formula & symmetry & system & theory & remark & result & experimental value \\
\hline
hcp Rh & P63/mmc & - & GFN1-xTB (tight binding) & without LO-TO splitting & highest zone-center phonon 179 cm⁻¹ & - \\
Ti$_4$AlN$_5$ & R$\bar{3}$m & - & optB88-vdW & - & density of states within about 0.2 eV of the Fermi level 0.303 states/eV per atom & - \\
Ag2NiSn & Pm & - & PET-OMat-S (machine-learned potential) & - & formation energy 0.0 eV per atom & - \\
LaBrCl$_2$ & Pm & - & PBE & - & volume 29 Å³ per atom & - \\
CdSn$_2$O$_3$ & C2/m & +2.4% uniaxial strain along [010] & PBEsol & - & calculated band gap 1.1 eV & - \\
hcp Au & P6$_3$/mmc & - & SCAN & - & volume 17 Å³ per atom & volume = 17.77 Å³/atom (diffraction) \\
Ge2N2O & Cmc21 & - & PBEsol & - & calculated band gap 2.6 eV & - \\
ordered Mg$_{0.5}$Zn$_{0.5}$Sc$_2$O$_4$ & F$\bar{4}$3m & on the lattice of MgZnGa4O8 & PBEsol & - & calculated band gap 3.8 eV & - \\
Cu$_2$SiO$_4$ & I4$_1$/amd & - & LDA & - & density of states within about 0.4 eV of the Fermi level 0.594 states/eV per atom; largest spin moment on one atom 0.000 μB & - \\
hcp Ti & - & - & PBE & - & lowest optical phonon at the zone centre (negative if imaginary) 131.9 cm⁻¹ & - \\
InSc$_3$O$_6$ & R3 & +2% biaxial strain in the (0001) plane & PBE & - & lattice constant a 5.526 Å; lattice constant c 14.25 Å; density 4.569 g/cm³; mean distance to the nearest neighbour 2.112 Å; shortest distance from Sc to its first shell of neighbours 2.104 Å; longest distance from Sc to its first shell of neighbours 2.235 Å & - \\
PdNi$_3$GeSi$_3$ & Pm & at 8 GPa & PBE & - & lattice constant a 5.306 Å; lattice constant b 3.335 Å; lattice constant c 5.758 Å; density 7.163 g/cm³; mean distance to the nearest neighbour 2.314 Å; shortest distance from Pd to its first shell of neighbours 2.353 Å & - \\
WNbSi$_2$ & R$\bar{3}$m & - & r2SCAN & - & volume 16 Å³ per atom & - \\
ordered In$_{0.75}$Ga$_{0.25}$As$_{0.75}$Sb$_{0.25}$ & Amm2 & - & LDA & without LO-TO splitting & highest zone-center phonon 223 cm⁻¹ & - \\
MgHgZnTe3 & Cm & - & MACE-MPA-0+D3(BJ) (machine-learned potential) & without LO-TO splitting & highest zone-center phonon 250 cm⁻¹ & - \\
delafossite CuGaO$_2$ & R$\bar{3}$m & - & r2SCAN & - & calculated band gap 1.3 eV & band gap = 2.55 eV (powder, optical absorption) \\
AlN & - & at 10 GPa & PBEsol+D3(BJ) & - & volume 10 Å³ per atom & AlN (P63mc) at ambient pressure: volume = 10.43 Å³/atom (diffraction) \\
Be2Hf2AlSb & P-6m2 & - & TPSS & doubtful: it includes the strain energy of another functional's geometry & formation energy -0.2 eV per atom & - \\
ordered AlP$_{0.5}$As$_{0.25}$Sb$_{0.25}$ & Pm & - & PET-OMat-S+D3(BJ) (machine-learned potential) & without LO-TO splitting & highest zone-center phonon 423 cm⁻¹ & - \\
ordered PbZr$_{0.5}$Ti$_{0.5}$O$_3$ & R3m & - & r2SCAN & doubtful & shortest distance from Pb to another atom 2.458 Å & - \\
WMo$_2$N$_3$ & P$\bar{3}$m1 & - & PBEsol & - & volume 10 Å³ per atom & - \\
ordered VTa$_{0.5}$Nb$_{0.5}$O$_4$ & Imm2 & -1.6% uniaxial strain along [010] & PET-OMat-S (machine-learned potential) & - & volume 11 Å³ per atom & - \\
NaCl-type ScS & - & - & PBEsol & - & volume 17 Å³ per atom & volume = 17.23 Å³/atom (diffraction) \\
CPb$_3$ & Pm & -3.6% uniaxial strain along [100] & PBEsol & - & longest distance from C to its first shell of neighbours 2.287 Å; mean transverse strain 1.216 % & - \\
RbMgF$_3$ & Pm$\bar{3}$m & - & LAK & - & volume 13 Å³ per atom & - \\
beta-cristobalite SiO$_2$ & Fd$\bar{3}$m & - & PBE & doubtful & volume 17 Å³ per atom & volume = 15.04 Å³/atom (diffraction) \\
Tl2CdGeTe4 & I-42m & +2% uniaxial strain along [001] & r2SCAN & without LO-TO splitting & highest zone-center phonon 220 cm⁻¹ & - \\
LaCr$_2$B$_6$ & Immm & - & r2SCAN & - & formation energy -0.5 eV per atom & - \\
In$_3$AlGa$_2$Se$_6$ & - & two-dimensional crystal, +2.4% biaxial strain in its plane & PBEsol & doubtful & electron affinity 4.7 eV & - \\
Mg$_2$CdZn$_3$O$_6$ & Cm & - & r²SCAN+D3(BJ) & - & mean electronic relative permittivity 3.878; long-wavelength refractive index (mean over directions) 1.969 & - \\
Ge3Se2S4 & P-1 & - & PET-OMAD-S+D3(BJ) (machine-learned potential) & - & volume 19 Å³ per atom & - \\
TiTaRuCu & P4mm & - & PBE & - & calculated band gap 0.0 eV & - \\